formula	symmetry	case	method	remark	result	measured
(0001)-oriented V3Re4N6 surface	P-6m2, hexagonal	-	DFT-PBEsol	-	surface energy 2.4 J/m²	-
(0 1 0)-oriented Ac5RuS4 surface	C2/m, monoclinic	-	RPBE	-	adsorption energy of N by RPBE -1.05 eV	-
Pt4Ag4Ga	R-3m, rhombohedral	-	revTPSS	-	net moment 0.0 μB per atom	-
Cu2In2SiS6	Cc, monoclinic	-	the study of doping limits (r2SCAN, against HSE06's band edges)	-	n-type doping limit below the conduction-band bottom 0.26 eV; p-type doping limit above the valence-band top 0.45 eV; higher doping limit 0.45 eV	-
GaSiAs	Cmc2_1, orthorhombic	-	r2SCAN+rVV10	-	density 4.41 g/cm³; energy above competing phases 67 meV/atom; cohesive energy 3.86 eV/atom	-
AlSiAsO6	P4_2nm, tetragonal	-	r2SCAN+rVV10	-	calculated least direct gap 3.49 eV	-
Cs2Na2PbSi11As10P2	Pm	-	DFT-r2SCAN	-	density 3.48 g/cm³; energy above competing phases 46 meV/atom; cohesive energy 3.60 eV/atom	-
(2 1 1)-oriented Pb2La2O7 surface	Fd-3m, cubic	-	band alignment in G0W0 (on r2SCAN's bands)	a learned potential puts a cut that couldn't be used 0.16 J/m² lower	electron affinity by G0W0 at the most stable face 4.00 eV	-
GeSiSe3	P21/c	-	r2SCAN+D4	-	bulk modulus 20 GPa	-
Cs2SnSe3	C2/m, monoclinic	-	DFT-r2SCAN	-	energy of formation -1.1 eV per atom	-
AsTeSe	C2/m	neutral Te vacancy	r2SCAN+rVV10	-	change of the net moment by a vacancy 0.00 μB	-
Ba3Sc2O6	R-3c, rhombohedral	-	DFT-r2SCAN	-	density 5.60 g/cm³; energy above competing phases 10 meV/atom; cohesive energy 6.15 eV/atom	-
HgZn3Te4	I-42m, tetragonal	-	DFT-HSE06	-	calculated least direct gap 1.55 eV; calculated band gap with spin-orbit coupling 1.25 eV	-
VTeO4F	P2_1, monoclinic	-	r2SCAN+rVV10	-	shear modulus 24 GPa; Young's modulus 57 GPa	-
Zn4PSeSBr	I-4, tetragonal	-	DFT-r2SCAN	-	net moment 0.0 μB per atom	-
ilmenite-type magnesium metagermanate	R-3, rhombohedral	-	DFT-HSE06	-	calculated least direct gap 6.08 eV; calculated band gap with spin-orbit coupling 5.94 eV	MgGeO3 (Pbca): optical gap = 5.68 eV (polycrystal, 295 K, diffuse reflectance)